Calculated properties

## CoGaGe (space group P4/nmm), -2.4% biaxial strain in the (001) plane
DFT (LDA) results
remark: doubtful
energy relative to the unstrained cell: 13.86 meV/atom
mean in-plane stress, positive in tension: -7.490 GPa

## NpAsS (space group P4/nmm, No. 129), +1% biaxial strain in the (001) plane
hybrid DFT (HSE06) results
density of states within about 0.2 eV of the Fermi level: 0.252 states/eV per atom
spin polarisation near the Fermi level: 46.53 %
largest spin moment on one atom: 3.491 μB

## ordered ScAs0.5Sb0.5 (space group P4/mmm, No. 123)
DFT (PBEsol) results
lowest optical phonon at the zone centre (negative if imaginary): 83.03 cm⁻¹

## MnPd8 (space group I4/mmm, No. 139), spins alternating (110) planes
DFT (PBEsol) results
density: 11.59 g/cm³
mean distance to the nearest neighbour: 2.707 Å

## Mn2Rh5Cu (space group I4/mmm, No. 139)
DFT (PBEsol) results
remark: not the ground state
magnetic moment: 0.00 μB per atom

## scandium niobate (ScNbO4) (space group C2/c, No. 15)
DD-RSH-CAM results
theoretical band gap: 5.80 eV
measured: ScNbO4 (monoclinic wolframite-type, P2/c): band gap = 4.8 eV (powder, UV-vis diffuse reflectance)

## H-phase Ti2AlC, -2% uniaxial strain along [0001]
DFT (LDA) results
theoretical band gap: 0.00 eV
measured: unstrained Ti2AlC (MAX phase, P63/mmc): band gap = 0 eV (a metal, no gap)

## C2N2Se4 (space group P21/c)
rVV10 results
electron effective mass: 1.44 electron masses

## ordered PbSe0.75Te0.25 (space group Pmmm, No. 47)
DFT (PBEsol) results
remark: doubtful: the gap is so narrow that the bands may be crossed or inverted
theoretical band gap: 0.02 eV

## ErZrCo2 (space group Fm-3m, No. 225), -1.5% biaxial strain in the (110) plane
DFT (PBEsol) results
volume: 15.9 Å³ per atom

## Sr2MnNbO6 (space group Fm-3m, No. 225)
WC results
density of states within about 0.2 eV of the Fermi level: 0.265 states/eV per atom
spin polarisation near the Fermi level: 34.92 %
largest spin moment on one atom: 3.025 μB

## NbCrW4CN5 (space group Pm, No. 6)
HSEsol results
volume: 9.9 Å³ per atom

## Zr2TiCN2 (space group P3m1, No. 156)
PET-OMAD-S (machine-learned potential) results
volume: 11.2 Å³ per atom

## C9H5N (space group P-1, No. 2)
r2SCAN+D3(BJ) results
remark: doubtful
electron effective mass: 2.09 electron masses

## MgAu2Ga (space group Fm-3m, No. 225)
DFT (PBEsol) results
volume: 16.8 Å³ per atom
measured: MgAu2Ga (P63/mmc): volume = 17.91 Å³/atom (297 K, diffraction)

## L12 Fe3Ga (space group Pm-3m), -0.75% uniaxial strain along [111]
DFT (PBEsol) results
orbital moment of the most magnetic element: 0.059 μB
energy relative to the unstrained cell: 0.765 meV/atom
uniaxial stress, positive in tension: -2.479 GPa

## Ba2MgN6Ge6O6 (space group R-3)
Hartree-Fock results
theoretical band gap: 11.47 eV

## MoZrNbN2 (space group R3m, No. 160)
DFT (PBEsol) results
density of states within about 0.2 eV of the Fermi level: 0.408 states/eV per atom

## NiRhF6 (space group R-3)
DFT (LDA) results
density of states within about 0.4 eV of the Fermi level: 0.757 states/eV per atom
spin polarisation near the Fermi level: -37.06 %
largest spin moment on one atom: 1.706 μB

## V3Mo4 (space group R-3, No. 148)
PET-OMAD-S (machine-learned potential) results
shear modulus (Hill average): 62.48 GPa
Young's modulus (Hill average): 171.4 GPa
elastic constant C11: 301.0 GPa
elastic constant C12: 173.0 GPa
elastic constant C13: 193.1 GPa
elastic constant C33: 282.4 GPa

## KTiTe2 (space group R3m, No. 160), on the lattice of KZrTe2
hybrid DFT (HSE06) results
magnetic moment: 0.25 μB per atom

## ordered Cd0.75Zn0.25S0.5Te0.5 (space group P3m1, No. 156)
DFT (r2SCAN) results
formation energy: -0.67 eV per atom

## Zr3Nb3Ir2 (space group Pmm2, No. 25)
MS-PBEl results
density of states within about 0.2 eV of the Fermi level: 0.833 states/eV per atom

## Y2ZnHfO6 (space group C2/m, No. 12)
DFT (PBEsol) results
electron effective mass: 0.57 electron masses

## W2NbS6 (space group P-6m2, No. 187)
optB88-vdW results
density of states within about 0.2 eV of the Fermi level: 0.312 states/eV per atom

## In2Te3 (space group Imm2)
BEEF-vdW results
volume: 39.0 Å³ per atom
measured: In2Te3 (F-43m): volume = 35.18 Å³/atom (diffraction)

## HfWO5 (space group C2/m), +1% uniaxial strain along [001]
AM05 results
volume: 14.1 Å³ per atom

## Co2Ni3 (space group I4/mmm)
vdW-DF-cx results
remark: doubtful: it includes the strain energy of another functional's geometry
formation energy: 0.00 eV per atom

## Ru11Si5 (space group Pm-3m, No. 221), on the lattice of Fe11Si5
MACE-MPA-0 (machine-learned potential) results
bulk modulus: 567 GPa

## Cs2CrF5 (space group P4/mmm, No. 123), on the lattice of Cs2MoF5
DFT (r2SCAN) results
mean distance to the nearest neighbour: 2.238 Å
mean distance from the Cr site to its 6 nearest neighbours: 1.959 Å

## coesite (silica) (space group C2/c, No. 15), +0.8% biaxial strain in the (010) plane
DSH results
theoretical band gap: 10.09 eV
measured: unstrained SiO2 (phase not stated): band gap = 9.0 eV (indirect)

## Nb2Ru5Co (space group Pmmm)
PET-OMat-S (machine-learned potential) results
lowest optical phonon at the zone centre (negative if imaginary): 123.6 cm⁻¹